First-principles data

compound	symmetry	case	theory	result	experiment
Ca$_3$N$_2$ (tricalcium dinitride)	P$\bar{3}$m1	-	DFT-r2SCAN	lattice constant a 3.881 Å; lattice constant c 6.565 Å; density 2.875 g/cm³; mean distance to the nearest neighbour 2.417 Å	Ca3N2 (β, pseudohexagonal): density = 2.67 g/cm³ (theoretical (X-ray) density)
Y$_2$CuGa	Fm$\bar{3}$m	-	DFT-r2SCAN	lattice constant a 7.060 Å; density 5.873 g/cm³; mean distance to the nearest neighbour 3.057 Å	-
BeTe (beryllium telluride)	P4$_2$/mnm	[110] axis strained uniaxially by +2%	DFT-r2SCAN	lattice constant a 6.919 Å; lattice constant c 4.004 Å; density 4.736 g/cm³; mean distance to the nearest neighbour 2.432 Å; shortest distance from Be to its first shell of neighbours 2.427 Å; longest distance from Be to its first shell of neighbours 2.489 Å	unstrained BeTe (zincblende, F-43m): density = 5.09 g/cm³ (calculated (X-ray) density)
rocksalt potassium fluoride	-	(111) plane strained biaxially by +1.6%	DFT-HSE06	lattice constant a 5.409 Å; density 2.440 g/cm³; mean distance to the nearest neighbour 2.705 Å; shortest distance from F to its first shell of neighbours 2.705 Å; longest distance from F to its first shell of neighbours 2.705 Å; strain normal to the (111) plane -1.466 %	unstrained KF (Fm-3m): a = 5.347 Å (298 K); unstrained KF (NaCl structure, Fm-3m): density = 2.524 g/cm³
ordered Cd$_{0.4}$Zn$_{0.6}$Se$_{0.2}$Te$_{0.8}$	R3m	-	DFT-r2SCAN	lattice constant a 4.383 Å; lattice constant c 53.94 Å; density 5.609 g/cm³; mean distance to the nearest neighbour 2.651 Å	-
WMoO6	R3m	at 8 GPa	DFT-HSE06	lattice constant a 5.303 Å; lattice constant c 13.11 Å; density 5.863 g/cm³; mean distance to the nearest neighbour 1.754 Å; shortest distance from W to its first shell of neighbours 1.762 Å; longest distance from W to its first shell of neighbours 1.762 Å	-
beta-TiCu$_3$	-	-	DFT-r2SCAN	lattice constant a 4.270 Å; lattice constant b 5.383 Å; lattice constant c 4.385 Å; density 7.859 g/cm³; mean distance to the nearest neighbour 2.517 Å; shortest distance from Ti to its first shell of neighbours 2.557 Å	-
BeZnS2	Cm	-	DFT-r2SCAN	lattice constant a 11.98 Å; lattice constant b 3.611 Å; lattice constant c 6.316 Å; density 3.413 g/cm³; mean distance to the nearest neighbour 2.165 Å; β of the conventional cell 99.55 °	-
Ta$_2$Si$_3$C$_5$	P3m1	[0001] axis strained uniaxially by -0.75%	DFT-r2SCAN	lattice constant a 3.189 Å; lattice constant c 13.44 Å; density 7.099 g/cm³; mean distance to the nearest neighbour 1.934 Å; shortest distance from Si to its first shell of neighbours 1.888 Å; longest distance from Si to its first shell of neighbours 1.963 Å	-
SnPbGe2	Pmc21	+0.8% biaxial strain in the (001) plane	DFT-r2SCAN	lattice constant a 4.427 Å; lattice constant b 7.680 Å; lattice constant c 7.211 Å; density 6.382 g/cm³; mean distance to the nearest neighbour 2.688 Å; shortest distance from Sn to its first shell of neighbours 2.666 Å	-
ZrMo2O8	Pmn21	-2% uniaxial strain along [001]	DFT-r2SCAN	lattice constant a 5.924 Å; lattice constant b 7.414 Å; lattice constant c 9.010 Å; density 3.450 g/cm³; mean distance to the nearest neighbour 1.780 Å; shortest distance from Mo to its first shell of neighbours 1.693 Å	ZrMo2O8 (Pmn21): a = 5.88, b = 7.316, c = 9.139 Å (295 K, time-of-flight neutron powder diffraction, on the paper's own axes); unstrained ZrMo2O8 (monoclinic, C2/c): density = 4.771 g/cm³ (powder, X-ray density, X-ray diffraction)
LiGaS$_2$ (lithium gallium sulfide)	P$\bar{4}$m2	-	DFT-r2SCAN	lattice constant a 3.704 Å; lattice constant c 5.737 Å; density 2.970 g/cm³; mean distance to the nearest neighbour 2.319 Å	LiGaS2 (Pna21): density = 2.94 g/cm³ (calculated X-ray density)
Na$_2$HgSiS$_2$Se$_2$	Fmm2	-	DFT-r2SCAN	lattice constant a 7.942 Å; lattice constant b 8.149 Å; lattice constant c 13.00 Å; density 3.922 g/cm³; mean distance to the nearest neighbour 2.377 Å	-
InSb (indium(III) antimonide)	P4/nmm	-	DFT-PBEsol	lattice constant a 4.806 Å; lattice constant c 4.768 Å; density 7.135 g/cm³; mean distance to the nearest neighbour 3.001 Å; mean distance from Sb to its 4 nearest neighbours 3.001 Å	InSb (F-43m): density = 5.77 g/cm³ (300 K)
Ca$_2$Ge (dicalcium germanide)	Fm$\bar{3}$m	-	DFT-r2SCAN	lattice constant a 7.180 Å; density 2.742 g/cm³; mean distance to the nearest neighbour 3.109 Å; shortest distance from Ge to its first shell of neighbours 3.109 Å; longest distance from Ge to its first shell of neighbours 3.109 Å	-
K$_2$YBiS$_4$	P2/m	[100] axis strained uniaxially by +2.25%	DFT-HSE06	lattice constant a 7.258 Å; lattice constant b 4.055 Å; lattice constant c 7.667 Å; density 3.896 g/cm³; mean distance to the nearest neighbour 2.894 Å; shortest distance from Y to its first shell of neighbours 2.774 Å	-
Al2AsSb	Pmn21	at 1.5 GPa	DFT-r2SCAN	lattice constant a 4.149 Å; lattice constant b 7.200 Å; lattice constant c 6.818 Å; density 4.087 g/cm³; mean distance to the nearest neighbour 2.497 Å; shortest distance from Sb to its first shell of neighbours 2.612 Å	-
Cs3TaS2Se2	Fmm2	+2% biaxial strain in the (001) plane	DFT-HSE06	lattice constant a 10.99 Å; lattice constant b 13.66 Å; lattice constant c 8.814 Å; density 4.025 g/cm³; mean distance to the nearest neighbour 2.785 Å; shortest distance from S to its first shell of neighbours 2.253 Å	-
wurtzite indium(III) arsenide	P6$_3$mc	-	DFT-r2SCAN	lattice constant a 4.310 Å; lattice constant c 7.084 Å; density 5.529 g/cm³; mean distance to the nearest neighbour 2.643 Å; mean distance from As to its 4 nearest neighbours 2.645 Å	a = 4.274 Å (wurtzite); InAs (cubic -43m, F-43m): density = 5672 kg/m³
TaMnRu$_2$	P4/mmm	-	DFT-PBEsol	lattice constant a 4.247 Å; lattice constant c 3.164 Å; density 12.74 g/cm³; mean distance to the nearest neighbour 2.648 Å; mean distance from Mn to its 8 nearest neighbours 2.648 Å	-
B$_2$NAs	P$\bar{4}$m2	under an applied pressure of 2.5 GPa	DFT-r2SCAN	lattice constant a 2.978 Å; lattice constant c 4.265 Å; density 4.852 g/cm³; mean distance to the nearest neighbour 1.776 Å; shortest distance from B to its first shell of neighbours 1.711 Å; longest distance from B to its first shell of neighbours 1.711 Å	-
Y2S3	Fddd	-	DFT-PBEsol	lattice constant a 7.871 Å; lattice constant b 10.96 Å; lattice constant c 23.31 Å; density 3.621 g/cm³; mean distance to the nearest neighbour 2.699 Å	Y2S3 (δ, P21/m): density = 3.87 g/cm³
Ta2NbWC3	R3m	-	DFT-r2SCAN	lattice constant a 3.106 Å; lattice constant c 30.25 Å; density 13.30 g/cm³; mean distance to the nearest neighbour 2.174 Å	-
HP-clinoenstatite magnesium metasilicate	-	under an applied pressure of 8 GPa	DFT-HSE06	lattice constant a 9.210 Å; lattice constant b 8.638 Å; lattice constant c 4.910 Å; density 3.485 g/cm³; mean distance to the nearest neighbour 1.682 Å; shortest distance from Mg to its first shell of neighbours 1.982 Å	MgSiO3 (enstatite, Pbca) at ambient pressure: density = 3190 kg/m³, or 3.19 g/cm³
Cd$_2$OSe	P3m1	under an applied pressure of 1 GPa	DFT-r2SCAN	lattice constant a 3.904 Å; lattice constant c 6.543 Å; density 6.148 g/cm³; mean distance to the nearest neighbour 2.303 Å	-
AgBrCl	P21/m	-1% uniaxial strain along [010]	r2SCAN+D3(BJ)	lattice constant a 6.750 Å; lattice constant b 3.616 Å; lattice constant c 6.975 Å; density 4.827 g/cm³; mean distance to the nearest neighbour 2.512 Å; shortest distance from Cl to its first shell of neighbours 2.476 Å	-
NaGdSe$_2$	R$\bar{3}$m	(0001) plane strained biaxially by -2.4%	DFT-PBEsol	lattice constant a 4.032 Å; lattice constant c 21.03 Å; density 5.689 g/cm³; mean distance to the nearest neighbour 2.881 Å; shortest distance from Na to its first shell of neighbours 2.983 Å; longest distance from Na to its first shell of neighbours 2.983 Å	unstrained NaGdSe2 (NaFeO2 type, R-3m): a = 4.166, c = 20.82 Å
VRu2Zn	P4/mmm	-1% uniaxial strain along [110]	DFT-r2SCAN	lattice constant a 2.975 Å; lattice constant c 5.992 Å; density 9.974 g/cm³; mean distance to the nearest neighbour 2.558 Å; shortest distance from Zn to its first shell of neighbours 2.603 Å; longest distance from Zn to its first shell of neighbours 2.621 Å	-
Al$_3$B$_2$P$_5$	Imm2	-	DFT-HSE06	lattice constant a 3.558 Å; lattice constant b 18.38 Å; lattice constant c 5.068 Å; density 2.580 g/cm³; mean distance to the nearest neighbour 2.120 Å; mean distance from Al to its 4 nearest neighbours 2.330 Å	-
I6K2LaRb	No. 146	-	DFT-r2SCAN	lattice constant a 8.796 Å; lattice constant c 23.08 Å; density 3.427 g/cm³; mean distance to the nearest neighbour 3.297 Å	-
TiSiC2	R3m	-1% biaxial strain in the (0001) plane	DFT-r2SCAN	lattice constant a 3.152 Å; lattice constant c 32.12 Å; density 3.604 g/cm³; mean distance to the nearest neighbour 1.930 Å; shortest distance from Si to its first shell of neighbours 1.883 Å; longest distance from Si to its first shell of neighbours 1.919 Å	-
ordered In$_{0.5}$Ga$_{0.5}$BN$_2$	Amm2	[010] axis strained uniaxially by +3.6%	DFT-r2SCAN	lattice constant a 2.867 Å; lattice constant b 6.020 Å; lattice constant c 8.773 Å; density 5.751 g/cm³; mean distance to the nearest neighbour 1.737 Å; shortest distance from B to its first shell of neighbours 1.584 Å	-